First-principles data

Li₂MgMnF₆ (Pc, #7) by GGA-PBE -> total magnetic moment per atom 0.00 μB/atom
NaPo (P6₃/mmc, #194) by r²SCAN+rVV10 -> total magnetic moment per atom 0.00 μB/atom
Ba₄Cr₃Ni₅As₈ (C2, #5) by r²SCAN -> mass density 6.38 g/cm3, energy above the convex hull of competing phases -9 meV/atom, cohesive energy 3.99 eV/atom, electronic DOS g(EF) 0.36 per eV per atom
CsSnF₃ (R3m, #160) by HSE06+D3 -> mean atomic volume 22.4 Å3/atom; vs experimental value: CsSnF3 (P21/c): volume = 22.72 Å³/atom (296 K, diffraction)
MnAl₂SiO₆ (C2, #5) by r²SCAN+U -> maximum atomic magnetic moment μ_max 4.16 Bohr magnetons, μ0M 0.00 T, E(lowest non-FM order) − E(FM) -38 meV per magnetic atom
paradamite (Zn₂(AsO₄)(OH)) by GGA-PBE -> formation energy -1.31 eV/atom; vs experimental value: Zn2(AsO4)(OH) (Pnnm): formation enthalpy = -1402 kJ/mol (powder, 298.15 K, acid-solution calorimetry in 5 N HCl)
LuZr₂N₂ (P-3m1, #164) by r²SCAN -> mean atomic volume 15.1 Å3/atom
AgFe₃Se₅ (P1, #1) by HSE -> total magnetic moment per atom 0.00 μB/atom
Na₃VO₄ (P2₁/m, #11) by HSE -> calculated smallest direct band-gap energy Eg,dir 5.41 eV
BaAlBO₄ (R3, #146) by r²SCAN -> mass density 4.20 g/cm3, cohesive energy 6.40 eV/atom
VPO₄ (P3₁21, #152) by r²SCAN+U -> maximum atomic magnetic moment μ_max 1.49 Bohr magnetons, μ0M 0.28 T, E(lowest non-FM order) − E(FM) 2 meV per magnetic atom; vs experimental value: VPO4 (Cmcm): ordered moment = 0.8 μB (for V, at 2 K, by neutron diffraction, on a powder)
Na₆Ni₅As₆ (C222, #21) by the learned potential PET-OMATPES, at its own relaxed structure and not DFT's -> relaxed volume (MLIP only) 18.81 Å3/atom, ML-potential formation energy at its own relaxed geometry -0.422 eV/atom, MLIP hull distance at the MLIP-optimized geometry 30 meV/atom
rhombohedral LaAlO3 (R-3c) by HSE -> mean atomic volume 10.8 Å3/atom; vs experimental value: volume = 11.05 Å³/atom (diffraction)
NdH(BH₄)₂ (Cm, #8), compare: mixture by BEEF-vdW against the same mixture -> BEEF-vdW energy relative to the mixture of competing phases 33 meV/atom
CuBrCl₅ (P-1, #2) by GGA-PBE -> mean atomic volume 37.1 Å3/atom
CrFe₂GaGe₂ (Amm2, #38) by r²SCAN (remark: the magnetic order is undecided) -> maximum atomic magnetic moment μ_max 2.30 Bohr magnetons, μ0M 0.00 T, abs(P(EF)) 0.0 %, E(lowest non-FM order) − E(FM) -2 meV per magnetic atom